Computed values

Within PET-MAD-S 1.6 (machine-learned potential), AlInCuZr (No. 47) is found to have an average volume per atom of 18 Å^3/atom.

Hf3Sr2O8 (No. 12) (at 4.5 GPa) was studied in HSE06, where its calculated E_gap equals 6.0 eV.

LuNa3Cl6 (No. 146) was studied in PET-MAD-S 1.6+D3(BJ) (machine-learned potential), where its B0 equals 23 GPa.

Al4CoRh2 (No. 166) was studied in r²SCAN, where its DOS within ~0.2 eV of EF equals 0.540 states/eV per atom.

BiZr2Sc2Sb (No. 107) was studied in r²SCAN, where its ΔEf equals -0.7 eV per atom.

MoW2GeC4 (No. 156) was studied in HSE06, where its average volume per atom equals 12 Å^3/atom.

Within Tersoff (force field), GeSi7 (Cm) (remark: without LO-TO splitting) is found to have a top zone-centre optical mode of 530 cm^-1.

Hf3TaC4 (Pmmm) was studied in r²SCAN, where its ΔEf equals -1.1 eV per atom.

cubic CaSiO3 perovskite was studied in rigid-ion Morse (force field) (remark: without LO-TO splitting), where its top zone-centre optical mode equals 829 cm^-1.

Within PBEsol, ottemannite (Sn2S3) (remark: without LO-TO splitting) is found to have a top zone-centre optical mode of 309 cm^-1.

Tl3Na2Br5 (No. 12) was studied in PBEsol, where its lowest q = 0 optical phonon frequency ν_opt (minus sign if imaginary) equals 29.42 cm^-1, its one-third of the trace of the high-frequency dielectric tensor equals 4.407 and its directionally averaged long-wavelength refractive index equals 2.099.

Within r2SCAN+SOC, Ga2HfIn3Pd6 (No. 65) is found to have a ΔEf of -0.6 eV per atom.

Within PBEsol, Ag3TiSe4 (No. 215) is found to have a B0 of 25 GPa.

Within r²SCAN, Hf2CuGe (P4/mmm) is found to have a ΔEf of -0.3 eV per atom.

PbLaSbO6 (No. 149) (+1% biaxial strain in the (11-20) plane) was studied in r²SCAN, where its lattice constant a equals 5.498 Å, its lattice parameter c equals 5.232 Å, its density equals 6.906 g/cc, its mean NN distance equals 2.070 Å, its shortest bond length from Pb to its first coordination sphere equals 2.165 Å and its longest Pb–X distance (X = first-shell neighbor) equals 2.181 Å.

Within LDA, AuSbSn (No. 216) is found to have an average vF of 7.021 10⁵ m/s, a Voigt–Reuss–Hill shear modulus of 11.63 GPa, a polycrystalline Young's modulus (Hill) of 33.39 GPa, an elastic stiffness coefficient c11 of 120.1 GPa, an elastic stiffness coefficient c12 of 68.87 GPa and an elastic stiffness coefficient c44 of 6.42 GPa.

Within PBEsol, InSrCsBr6 (No. 149) (on the lattice of CsSrInCl6) is found to have a lowest q = 0 optical phonon frequency ν_opt (minus sign if imaginary) of -32.75 cm^-1, a one-third of the trace of the high-frequency dielectric tensor of 3.225, a directionally averaged long-wavelength refractive index of 1.796 and an optical anisotropy Δn (ne − no) of -0.057.

Within r²SCAN, Fe2SnI6 (No. 12) is found to have a calculated E_gap of 0.9 eV.

Within r²SCAN, L12 InPt3 (No. 221) (+1.6% biaxial strain in the (111) plane) is found to have a calculated E_gap of 0.0 eV. Measurements on unstrained InPt3 (Cu3Au type, Pm-3m) find a band gap of 0 eV (a metal, no gap).

NiCoV10 (No. 12) was studied in HSE06, where its calculated E_gap equals 0.0 eV.

MgPb2S2Se (No. 164) was studied in LDA (VWN) (remark: doubtful: the gap is so narrow that the bands may be inverted), where its hole conductivity effective mass (directional harmonic mean) equals 0.234 m_0.

MgBaF2 (No. 166) was studied in LDA, where its elastic stiffness coefficient c33 equals 70.38 GPa, its elastic stiffness coefficient c44 equals 20.94 GPa, its Poisson's ratio (Hill) equals 0.348, its longitudinal sound speed in the polycrystalline material equals 4.521 km/s, its transverse wave speed cT in a polycrystalline solid equals 2.181 km/s and its Debye temperature from elastic constants equals 259.1 K.

Within PBEsol+D3, GaCdSbSe (No. 160) (-1% biaxial strain in the (0001) plane) (remark: doubtful: the gap is so narrow that the bands may be crossed or inverted) is found to have a calculated lowest direct band-gap energy E_dir of 0.089 eV.

vacancy-ordered double perovskite SnCs2Cl6 was studied in PBEsol (remark: without LO-TO splitting), where its top zone-centre optical mode equals 292 cm^-1. As measured, it has a highest zone-centre phonon of 308 cm⁻¹ (vacancy-ordered double perovskite, powder, Raman spectroscopy).

Within rSCAN, AgCuZnSiTe4 (I-4) is found to have an average volume per atom of 28 Å^3/atom.

RhTa (No. 123) was studied in HSE06 (remark: doubtful: it includes the strain energy of another functional's geometry), where its ΔEf equals -0.6 eV per atom.

ordered Cs1.5Rb0.5CuAs0.5P0.5 (No. 6) was studied in PBEsol, where its me* equals 0.41 m_0.

Within TM, CdCa2Si (No. 225) is found to have an average volume per atom of 24 Å^3/atom.

Within r²SCAN, YGe (No. 11) is found to have a lattice constant a of 4.286 Å, a cell length b of 3.955 Å, a lattice parameter c of 5.775 Å, a density of 5.900 g/cc, a mean NN distance of 2.828 Å and a mean interatomic distance between yttrium and its 7 nearest neighbouring atoms of 3.041 Å.

CdO (No. 160) was studied in r²SCAN (remark: doubtful: the gap is so narrow that the bands may be crossed or inverted), where its calculated E_gap equals 0.1 eV. When CdO (phase not stated) is measured, the band gap is 0.84 eV (indirect).

Pt2RhSi (No. 12) was studied in PBEsol, where its average volume per atom equals 14 Å^3/atom.

PtTiSr (No. 129) was studied in PBEsol, where its B0 equals 56 GPa.